1. monoclinic MgSn(AsO₄)₂ (C2/m): HSE06 computed Eg 3.8 eV
2. hexagonal ScZrN (P6̄m2): r2SCAN computed Eg 0.0 eV
3. Tl2ZrBr6 (R-3): HSE06 computed Eg 3.6 eV
4. CsPbIBr2 (Pnma): r2SCAN computed Eg 3.1 eV
5. orthorhombic Zn₂AsN₃ (Cmc2₁): DD-RSH-CAM with spin-orbit coupling computed Eg 3.5 eV
6. rhombohedral ZnNi₂WO₆ (R3): r2SCAN computed Eg 2.1 eV
7. Ga2GeO5 (Cmcm): DD-r2SCANH with spin-orbit coupling computed Eg 6.0 eV
8. NiAs-type LaI: r2SCAN computed Eg 0.0 eV
9. orthorhombic HfWO₄ (Cmmm): r2SCAN+rVV10 computed Eg 0.0 eV
10. orthorhombic Sr₂Ta₂O₇ (Cmc2₁): r2SCAN computed Eg 3.5 eV; vs experiment: Sr2Ta2O7 (Cmcm): band gap 4.5 eV
11. tetragonal Hf₄ZrN₅ (I4/m): r2SCAN computed Eg 0.0 eV
12. monoclinic Al₅Sb₃Te₃ (Cm): r2SCAN+rVV10 computed Eg 1.4 eV
13. tetragonal Cs₅P₂I (I4/mcm): G0W0 with spin-orbit coupling computed Eg 1.1 eV
14. monoclinic Hg₃Al₂Se₆ (C2): DD-r2SCANH with spin-orbit coupling computed Eg 1.7 eV
15. low-temperature monoclinic BaBiO3 (P21/c): HSE06 computed Eg 1.0 eV
16. monoclinic Tl₂CdBr₈ (C2/m): HSE06 computed Eg 2.0 eV
17. AlS (R-3m): r2SCAN+rVV10 computed Eg 2.0 eV
18. LaNbO4 (I41/a): HSE06 computed Eg 5.9 eV; vs experiment: LaNbO4 (C2/c): optical gap 4.35 eV (from a fit that allows for excitons, at an unstated temperature, by diffuse reflectance, on a powder)
19. rhombohedral NaTaN₂ (R3̄m): r2SCAN computed Eg 1.6 eV
20. monoclinic Mg₁₅PbSn₁₆As₁₆P₁₆ (C2): HSEsol computed Eg 0.9 eV
21. chalcopyrite ZnGeP₂ (I4̄2d): DD-RSH-CAM with spin-orbit coupling computed Eg 1.9 eV; vs experiment: band gap 2.0 eV (single crystal, absorption edge and electroreflectance)
22. triclinic Sc₂₃ReSe₂₄S₂₄ (P1): HSE06 computed Eg 1.4 eV
23. monoclinic Sr₈Mn₄Ge₇SiO₄S₂₄ (Cm): HSE06 computed Eg 3.5 eV
24. cubic Ba₂InNbO₆ (Fm3̄m): DD-RSH-CAM with spin-orbit coupling computed Eg 6.3 eV